First-principles data

formula  symmetry  case  theory  remark  result  expt.
C16H4Br4N4  P-1  -  r2SCAN+D3(BJ)  -  formation energy 0.12 eV per atom  -
CsClF  I4/mmm  -  PBEsol+D3  -  formation energy -2.16 eV per atom  -
La2GeCl2  R-3m  +2.4% biaxial strain in the (0001) plane  HSE06+D3  -  theoretical smallest direct gap 1.135 eV; energy relative to the unstrained cell 9.859 meV/atom; mean in-plane stress, positive in tension 2.109 GPa  -
Cd2Hg2SeTe3  R-3m  -  DFT-r2SCAN  -  density 8.315 g/cm³; mean distance to the nearest neighbour 2.972 Å; lattice constant a 4.242 Å; lattice constant c 41.83 Å; mean distance from the Cd site to its 6 nearest neighbours 3.022 Å  -
Pb2PdO3  Immm  -  vdW-DF-cx  doubtful: it includes the strain energy of another functional's geometry  formation energy -0.93 eV per atom  -
CoPtRu2Si5  P3m1  lattice parameters set to CoPtNi2Si5 values  HSEsol  -  density of states within about 0.2 eV of the Fermi level 0.398 states/eV per atom  -
PtInSi  P4/nmm  uniaxial [110] strain of -0.75%  DFT-PBEsol  -  volume 18.5 Å³ per atom  -
hexagonal Ta2N  P-31m  biaxially strained by +1.5% in the (0001) plane  DFT-HSE06  -  density of states within about 0.2 eV of the Fermi level 0.261 states/eV per atom; energy relative to the unstrained cell 10.03 meV/atom; mean in-plane stress, positive in tension 8.071 GPa  -
Li2SiO3  Cmc21  uniaxial [010] strain of +1.2%  DFT (LDA)  -  volume 9.7 Å³ per atom  unstrained Li2SiO3 (Cmc21): volume 9.84 Å³/atom (diffraction)
Ir4Al5  P-1  -  DFT-r2SCAN  -  density of states within about 0.2 eV of the Fermi level 0.202 states/eV per atom  -
21R-SiC  -  external pressure of 4 GPa  DFT-r2SCAN  -  hole mass (harmonic mean over directions) 0.610 m_e  SiC (phase not stated) at ambient pressure: hole mass 1 m_e (mean value)
RuCoAl2  P4/mmm  lattice parameters set to FeCoAl2 values  DFT-PBEsol  -  theoretical band gap 0.00 eV  -
V2NbCo3  P4/mmm  -  DFT-r2SCAN  doubtful: it relaxed to a cell whose proportions differ from the given one's by over 8%  elastic constant C13 161.0 GPa; elastic constant C33 305.6 GPa; elastic constant C44 107.2 GPa; largest spin moment on one atom 1.610 μB; Poisson's ratio (Hill average) 0.304; longitudinal speed of sound in a polycrystal 6.362 km/s  -
AgCu2MnSe4  Aem2  -  DFT-HSE06  -  largest spin moment on one atom 4.118 μB  -
Au5Al  P4/mmm  -0.8% biaxial strain in the (001) plane  DFT-HSE06  doubtful: it relaxed to a cell whose proportions differ from the given one's by over 8%  theoretical band gap 0.00 eV  -
HfCr3N2  P4mm  -  DFT-r2SCAN  doubtful  volume 11.5 Å³ per atom  -